DFT results

| formula | space group | system | theory | remark | result | lab value |
|---|---|---|---|---|---|---|
| Rb2PbF6 | Fm-3m | - | hybrid DFT (HSE06) | - | theoretical bandgap 5.6 eV | - |
| LiB6S3 | R-3, rhombohedral | - | DFT-PBE | - | average volume per atom 12 Å^3/atom | - |
| B3P3N8 | Pm, monoclinic | - | DFT (r2SCAN) | - | theoretical density 3.40 g/cc; energy relative to competing phases 165 meV per atom; cohesive energy Ec 5.46 eV per atom | - |
| orthorhombic NaBF4 | - | - | PBE0 | - | theoretical bandgap 11.0 eV | - |
| NiSO4 | Cmcm, orthorhombic | - | DFT (r2SCAN) | - | average volume per atom 11 Å^3/atom | volume = 10.68 Å³/atom (diffraction) |
| Rb2SiH6 | Fm-3m, cubic | start: HSE06 | G0W0 from HSE06 | - | smallest direct quasiparticle gap from G0W0 on top of HSE06 5.47 eV; G0W0 offset of the lowest direct gap above the band gap (HSE06 starting point) 0.40 eV | - |
| CuSe2Br | P2_1/c, monoclinic | - | r2SCAN+D4 | - | theoretical density 4.93 g/cc; energy relative to competing phases -25 meV per atom | - |
| Na3TiCl6 | Pmma | - | DFT (r2SCAN) | - | average volume per atom 24 Å^3/atom | - |
| Ni3S2 | R32, rhombohedral | - | DFT (r2SCAN) | - | relative surplus of electronic states immediately below the Fermi energy over those immediately above 3 %; smaller of the densities of states just below and just above the Fermi level 0.38 per eV per atom | - |
| PbGe2O6 | P-31m, trigonal | - | DFT (r2SCAN) | - | magnetic moment 0.0 Bohr magnetons per atom | - |
| Cs2Pb2O5 | C2/m, monoclinic | - | DFT (r2SCAN) | the crystal is unstable | O2 release energy -1.62 eV per molecule | - |
| ZrFe4Al8 | I4/mmm | - | DFT (r2SCAN) | - | largest atom-resolved magnetic moment 1.90 μ_B; magnetization 0.41 T; magnitude of the spin polarization at the Fermi level 8 %; lowest energy among non-FM spin configurations, referenced to FM 13 meV per magnetic atom | - |
| NaBaVO4 | P3m1 | - | DFT (r2SCAN) | - | magnetic moment 0.0 Bohr magnetons per atom | - |
| Cs2BeS2 | Ibam, orthorhombic | - | HSEsol | - | theoretical bandgap 3.9 eV | - |
| NaPb2NbO5 | P4mm, tetragonal | - | vdW-DF-cx | - | average volume per atom 16 Å^3/atom | - |
| BaHf(PO4)2 | C2/m | - | DFT (r2SCAN) | - | magnetic moment 0.0 Bohr magnetons per atom | - |